Calculated properties

At the vdW-DF3-opt1 level, tetragonal TaPd (P4/nmm) shows a volume of 16.2 A^3/atom.
At the r²SCAN+SOC level, KTlH2F4 (I422) shows a volume of 14.4 A^3/atom.
According to PET-OMat-S (machine-learned potential), AlB (R-3m) has a volume of 10.8 A^3/atom.
At the DFT (r2SCAN) level, rhombohedral Li2MgHgN2 (R3m) shows a volume of 11.7 A^3/atom.
At the r²SCAN+D3(BJ) level, monoclinic TiZr2S2Se4 (C2/m) (+1.5% biaxial strain in the (010) plane) shows a volume of 24.0 A^3/atom.
At the hybrid DFT (HSE06) level, Pb2TiNbO6 (P4/mmm) shows a volume of 12.7 A^3/atom.
According to SevenNet-0 (machine-learned potential), orthorhombic LaBiAl2O6 (Imm2) has a volume of 11.3 A^3/atom.
According to MACE-MPA-0 (machine-learned potential), monoclinic scandium aluminate (P21/m) (-3% biaxial strain in the (100) plane) has a volume of 11.8 A^3/atom. In the lab, unstrained ScAlO3 (Pnma) shows a volume of 9.30 Å³/atom (293 K, diffraction).
At the r²SCAN+SOC level, hexagonal YPtP (P-6m2) shows a volume of 19.0 A^3/atom.
At the MS2 level, hexagonal ScSeH (P-6m2) shows a volume of 13.8 A^3/atom.
At the DFT (r2SCAN) level, delafossite LaCuO2 (+2% uniaxial strain along [11-20]) shows a volume of 18.2 A^3/atom. In the lab, unstrained LaCuO2 (R-3m) shows a volume of 18.10 Å³/atom (diffraction).
According to DFT (r2SCAN), rhombohedral YNi2Zn (R-3m) has a volume of 16.4 A^3/atom.